DFT results

With GGA-PBE, we obtain for cubic SrRuS₃ (Pm3̄m) an electronic DOS in a window of about ±0.2 eV centered on the Fermi energy of 0.695 states/eV per atom, a near-EF spin polarization of -36.96 % and a largest local magnetic moment (spin contribution) of 1.592 Bohr magnetons.
Calculations on rhombohedral potassium iodate (optimized starting from the rhombohedral R3 phase) with PBE+D3 yield a volume per atom of 18.4 A^3/atom. Experiment gives KIO3 (P1) a volume of 17.76 Å³/atom (diffraction).
Calculations on rhombohedral barium titanium oxide (under uniaxial strain of -4.5% in the [0001] direction) with rigid-ion Morse (force field) (remark: doubtful) yield a volume per atom of 12.5 A^3/atom. Experiment gives unstrained BaTiO3 (R3m) a volume of 12.84 Å³/atom (diffraction).
With vdW-DF2, we obtain for tetragonal HgPbS₂ (P4/mmm) a θD^el of 193.6 K.
Calculations on rhombohedral BFO (BiFeO₃) (R3m) with r²SCAN (remark: doubtful) yield a volume per atom of 13.2 A^3/atom. Experimentally, BiFeO3 (R3c) has a volume of 12.48 Å³/atom (diffraction).
Calculations on trigonal Zr₄In₂BO (P3̄m1) (under 8 GPa) with DFT-LDA yield a density of states at the Fermi level of 0.459 states/eV per atom.
With MACE-MPA-0 (machine-learned potential), we obtain for orthorhombic FePtPdNi (Pmm2) ((001) biaxial strain, ε = +3.6%) a strain energy Es of 23.88 meV atom⁻¹ and a mean in-plane stress (negative in compression) of 7.045 GPa.
With r²SCAN, we obtain for KLaZr2O6 (Amm2) a reciprocal of the direction-averaged inverse hole effective mass of 1.406 m₀.
Calculations on orthorhombic MgFeO₂ (Pmmm) with DFT-LDA (remark: doubtful) yield an electronic DOS in a window of about ±0.4 eV centered on the Fermi energy of 0.695 states/eV per atom.
Calculations on orthorhombic MnAsS (Pnma) with GGA-PBE (remark: not the ground state) yield a volume per atom of 20.9 A^3/atom.
With GGA-PBEsol, we obtain for orthorhombic Rb₂Pd₃Se₄ (Fddd) ((001) biaxial strain, ε = -0.75%) a calculated lowest direct bandgap of 0.927 eV.
With EAM (force field), we obtain for rhombohedral AgCu₂Ti₂ (R3m) a bulk elastic modulus of 101 GPa.